Calculated properties

orthorhombic FePtNi$_{2}$(1 1 0) surface [Pmmm], 6.4 Å film by DFT-PBE -> average nearest-neighbor distance 2.520 angstrom, vertical distance between the film's topmost and bottommost nuclei 4.308 angstrom, shortest nearest-neighbor distance 2.482 angstrom
Ir3Co3Al2 [P-6m2] by DFT-PBEsol -> unit-cell edge length a 5.339 angstrom, c-axis lattice parameter 4.104 angstrom
wurtzite ZnS [P63mc], (10-10) surface, 9.8 Å film by PBE+D3 -> electron affinity 3.56 eV [observed: ZnS (zincblende, F-43m): electron affinity = 3.9 eV]
Zr2TiNb3 [P-6m2] by PET-OMAD-S (machine-learned potential) -> C44 1.40 GPa, highest phonon frequency at q = 0 for the cell used in the calculation 236.7 cm^-1, polycrystalline Poisson's ratio ν (Hill average) 0.452
NiO, (001) thin film, about 8 Å thick, with Cd for the outermost Ni by DFT-PBE -> electronic density of states near the Fermi level (within about 0.2 eV) 0.476 states/eV per atom
rhombohedral Bi$_{3}$Se$_{4}$ [R$\bar{3}$m] by optB88-vdW (remark: doubtful) -> electronic density of states near the Fermi level (within about 0.4 eV) 0.368 states/eV per atom
rhombohedral Hf$_{4}$CN$_{3}$ [R$\bar{3}$m] by optB88-vdW -> electronic density of states near the Fermi level (within about 0.4 eV) 0.239 states/eV per atom
monoclinic PdNiGeSi(0 0 1) surface [P2$_{1}$/m], 6.0 Å film by PET-OMat-S (machine-learned potential) -> γ$_{surf}$ 1.04 J m-2
monoclinic ordered Hf$_{0.5}$Ti$_{0.5}$Si [P2$_{1}$/m], neutral native hafnium interstitial, 32-atom cell, from the pure elements by vdW-DF-C09 (remark: doubtful: it includes the strain energy of another functional's geometry) -> E$_{f}$ 4.38 eV
orthorhombic BaZrO$_{3}$ [Cmmm], neutral oxygen vacancy (site 2 of 2), under +1.2% of biaxial strain in the (110) plane, 30-atom cell by DFT-PBE -> average outward displacement of the defect's nearest neighbors 0.033 angstrom, largest host-atom relaxation distance 0.056 angstrom
theta-TaN [P-6m2] by PET-MAD-S 1.6 (machine-learned potential) -> mean atomic volume 10.7 Å3/atom [observed: volume = 10.78 Å³/atom (diffraction)]
In3GaAs2Sb2 [Cm], (010) surface, 4.4 Å film by DFT-r2SCAN -> average nearest-neighbor distance 2.566 angstrom, vertical distance between the film's topmost and bottommost nuclei 2.955 angstrom, shortest nearest-neighbor distance 2.431 angstrom
Zr3Ti4N7 [Immm], Sn substituting for Ti (site 2 of 2), 25% Sn by DFT-PBE -> unit-cell edge length a 3.169 angstrom, lattice constant b 4.475 angstrom, c-axis lattice parameter 22.68 angstrom, average nearest-neighbor distance at the 6-coordinate dopant site 2.347 angstrom, lattice volume change on a per-atom basis 6.717 %
orthorhombic TiNbSi$_{4}$ [Amm2] by PW91 -> electronic density of states near the Fermi level (within about 0.4 eV) 0.410 states/eV per atom
rhombohedral ZrTaC$_{2}$ [R$\bar{3}$m], nitrogen substituting for carbon, 1 in 14 by RPBE -> electronic density of states near the Fermi level (within about 0.4 eV) 0.276 states/eV per atom
monoclinic SnGeSeTe [Pm], neutral antisite tellurium on the tin sublattice (next to 2 Se and 1 Te), 32-atom cell by r2SCAN+rVV10 -> average outward displacement of the defect's nearest neighbors 0.144 angstrom, largest host-atom relaxation distance 0.431 angstrom
D023 ZrAl3 [I4/mmm] by DFT-PBE -> enthalpy of formation -0.50 eV atom⁻¹ [observed: formation enthalpy = -206.4 kJ/mol, or -0.5348 eV/atom (D023 tetragonal (tI16), 298 K, solution calorimetry in liquid Al)]
trigonal Ga$_{5}$AlP$_{4}$As$_{2}$ [P3m1] by DFT-PBE -> unit-cell edge length a 3.948 angstrom, c-axis lattice parameter 19.64 angstrom
ZnSiS3 [R3m] by DFT-PBEsol -> electronic density of states near the Fermi level (within about 0.2 eV) 0.234 states/eV per atom
monoclinic CoAl$_{7}$(1 1 0) surface [P2/m], 12.1 Å film by DFT-PBEsol -> γ$_{surf}$ 0.91 J m-2
Na14Mn2O9 [P-3], P substituting for O (site 3 of 3), 1 in 9 by DFT-PBEsol -> unit-cell edge length a 6.808 angstrom, c-axis lattice parameter 9.642 angstrom, average nearest-neighbor distance at the 8-coordinate dopant site 2.698 angstrom, lattice volume change on a per-atom basis 9.006 %
orthorhombic ordered Hf$_{0.4}$Zr$_{0.6}$N(0 1 0) surface [Immm], 9.1 Å film by PET-OMat-S (machine-learned potential) -> γ$_{surf}$ 1.15 J m-2
trigonal ordered AlP$_{0.5}$As$_{0.5}$ [P3m1], germanium substituting for aluminum (site 3 of 6), 1 in 24 by DFT (LDA) (remark: doubtful: the moment doesn't fit the electron count, so bands are partly filled on this k-mesh) -> total magnetization of the cell 0.555 μ_B, largest on-site spin moment 0.097 μ_B
rhombohedral Nb$_{2}$CN [R$\bar{3}$m] by DFT-r2SCAN -> electronic density of states near the Fermi level (within about 0.2 eV) 0.288 states/eV per atom, ⟨v$_{F}$⟩ 7.720 10⁵ m/s
hexagonal BaSi$_{2}$(11$\bar{2}$0) surface [P6/mmm], 6.1 Å film by DFT-PBE -> work function 2.84 eV
hexagonal RhCo [P$\bar{6}$m2] by revPBE -> theoretical bandgap energy 0.00 eV
hexagonal ordered Ta$_{0.2}$Nb$_{0.8}$N [P$\bar{6}$m2], neutral nitrogen vacancy (site 2 of 3), 40-atom cell, from the pure elements by SevenNet-0 (machine-learned potential) -> E$_{f}$ 3.28 eV
Mn3PtNi2Sb3 [P3m1] by r2SCAN+rVV10 -> electronic density of states near the Fermi level (within about 0.4 eV) 0.274 states/eV per atom, spin polarization P close to the Fermi level 55.18 %, largest on-site spin moment 3.893 μ_B
rhombohedral TiNbC$_{2}$ [R$\bar{3}$m], tungsten substituting for titanium, 1 in 7 by DFT (LDA) -> electronic density of states near the Fermi level (within about 0.4 eV) 0.337 states/eV per atom
Na2LiAlH6 [Fm-3m], Pb substituting for Li, 1 in 4 by DFT-r2SCAN (remark: doubtful) -> total magnetization of the cell 0.403 μ_B, largest on-site spin moment 0.046 μ_B
TaWCN [Pmm2], neutral N vacancy, 32-atom cell, from the pure elements by rSCAN (remark: doubtful: it includes the strain energy of another functional's geometry) -> E$_{f}$ 4.39 eV
trigonal Sn$_{4}$S$_{3}$Se$_{4}$Te [P3m1] by r2SCAN+rVV10 -> electronic density of states near the Fermi level (within about 0.4 eV) 0.114 states/eV per atom